First-principles data

GGA-PBE gives the (11-20) face of B2NP (space group R3m) (5.8 Å thin film) an electron affinity of 4.20 eV.
GGA-PBE gives the (001) face of ordered Ge0.25Si0.75 (space group P2/m) (film thickness: 20.1 Å, termination: H) an electron affinity of 3.59 eV.
GGA-PBE predicts that the (11-20) surface of CdZnTe2 (space group P3m1) (4.4 Å film) has an electron affinity of 3.04 eV.
HSE03 predicts that an ultrathin sheet of InSe (indium monoselenide) (space group R3m) (1 monolayer) has an electron affinity of 4.10 eV. As measured, InSe (layered, R3m) has an electron affinity of 4.45 eV (few layers).
GGA-PBE predicts that the (100) surface of HfSnO4 (space group C2/m) (10.5 Å film) has an electron affinity of 4.33 eV.
HSE gives an ultrathin sheet of WSSe (space group R3m) (3 layers thick) (remark: doubtful) an electron affinity of 3.15 eV.
HSE06@PBE gives the (110) face of Li2GeO3 (lithium metagermanate) (space group Cmc21) (4.8 Å thin film) an electron affinity of 2.17 eV.
GGA-PBE predicts that the (110) face of 3C-silicon carbide (space group F-43m) (film thickness: 7.7 Å, termination: H) has an electron affinity of 3.04 eV.
GGA-PBE gives the (100) face of PbRuO4 (space group P-421m) (4.7 Å thin film) an electron affinity of 5.06 eV.
PBE0@PBE gives the (10-11) face of In2S3 (indium sulfide) (space group R-3c) (8.2 Å thin film) an electron affinity of 4.86 eV.
WC gives the (0001) face of SnO2 (tin dioxide) (space group P3221) (10.6 Å thin film) an electron affinity of 5.79 eV. Experimentally, SnO2 (P42/mnm) has an electron affinity of 4.8 eV.
HSE predicts that an ultrathin sheet of Ga3Te2Se has an electron affinity of 3.17 eV.